| Compound | Symmetry | System | Functional | Remark | Magnetization M [Bohr magnetons per atom] | experiment |
|---|---|---|---|---|---|---|
| Co2B | I4/mcm | +1% uniaxial strain along [110], other dimensions held | DFT-HSE06 | doubtful: the cells may differ in a second way, such as a distortion that only some of them made, so their differences needn't come from the stated change | 0.99 | Co2B (I4/mcm): net moment 0.54 μB/atom (at a low temperature, by magnetometry, on a single crystal) |
| orthorhombic BaCeGe₂ | No. 63 | - | HSE12s | - | 0.41 | - |
| Pb4MnSe2Te3 | I4mm | +2.4% biaxial strain in the (001) plane, other dimensions held | DFT-r2SCAN | not the ground state | 0.50 | - |
| rhombohedral Ba₄TiRu₃O₁₂ | No. 166 | P = 7.5 GPa | DFT-PBEsol | - | 0.12 | - |
| cubic CoNi | No. 221 | - | WC | - | 1.15 | Co0.5Ni0.5 (alloy, Fm-3m): saturation moment per atom 1.14 μB |
| antifluorite potassium hexachlororhenate | No. 225 | +3% uniaxial deformation along [001] | MS2 | not the ground state | 0.33 | - |
| cubic Na₂LiVH₆ | No. 225 | - | DFT-PBEsol | - | 0.20 | - |
| hexagonal NiCo₅Ge₃ | No. 193 | - | EV93 | - | 0.25 | - |
| trigonal NbVI₆ | No. 162 | +0.75% uniaxial deformation along [112̄0] | DFT (LDA) | - | 0.37 | - |
| tetragonal Fe₂AgAl₃ | No. 123 | - | HSE03 | - | 0.18 | - |
| tetragonal Ca₃Fe₂O₅Br₂ | No. 139 | - | rev-vdW-DF2 | - | 0.53 | - |
| Ti3Cr3C4 | P3m1 | - | DFT-PBEsol | - | 0.09 | - |
| tetragonal CaNiO₂ | No. 123 | P = 4 GPa | DFT-PBEsol | doubtful | 0.11 | - |
| orthorhombic FeBi₂O₆ | No. 58 | P = 10 GPa | LDA+U | - | 0.36 | - |
| cubic CrMn₂Fe | No. 225 | - | DFT-PBEsol | doubtful | 0.99 | - |
| Mn3Se4 | Fd-3m | on the lattice of Ni3Se4 | DFT-PBEsol | - | 1.14 | - |
| rhombohedral Pd₂PtNi₃ | No. 166 | - | DFT-r2SCAN | - | 0.59 | - |
| trigonal W₂V₂S₅Te₃ | No. 156 | constrained to the W₂Mo₂S₅Te₃ lattice | rev-vdW-DF2 | - | 0.12 | - |
| rhombohedral VSi₃C₄ | No. 160 | - | DFT-r2SCAN | - | 0.12 | - |
| cubic SrCaFeGeO₆ | No. 216 | - | BEEF-vdW | - | 0.40 | - |
| cubic GdNi₄In | No. 216 | - | MGGAC | - | 1.09 | saturation moment per atom 1.15 μB (powder, 2 K, SQUID magnetometry) |
| rhombohedral CrWF₆ | No. 148 | - | DFT-r2SCAN | doubtful: a missing or small moment may come from starting with too little spin, or none | 0.50 | - |
| LiZnFeO3 | C2 | - | DFT-HSE06 | - | 0.00 | - |
| CsK2Cr3Te6 | C2/m | spins ferromagnetic | DFT-HSE06 | - | 0.75 | - |
| orthorhombic iron monoboride (FeB) | No. 62 | spin-parallel state | DFT-PBEsol | - | 0.55 | FeB (FeB type, Pnma): saturation moment per atom 0.56 μB (bulk magnetic measurements) |
| orthorhombic Ca₂CoPdZn | No. 44 | - | vdW-DF2 | - | 0.03 | - |
| orthorhombic Fe₄O₅ | No. 63 | - | DFT-PBEsol | not the ground state | 1.56 | - |
| UCoP2 | P4/nmm | +3% uniaxial strain along [001], other dimensions held | LDA+SOC | - | 0.32 | - |
| tetragonal GaPdMn₂N | No. 123 | constrained to the FePdMn₂N lattice | DFT-HSE06 | - | 1.39 | - |
| tetragonal SrCrO₂ | No. 123 | +2% (100) biaxial strain, out-of-plane dimension fixed | DFT-PBEsol | - | 0.00 | - |
| Cs2CrClBr5 | I4mm | - | PBEsol+SOC | - | 0.24 | - |
| rhombohedral Ce₂SeH₄ | No. 166 | - | MGGAC | - | 0.29 | - |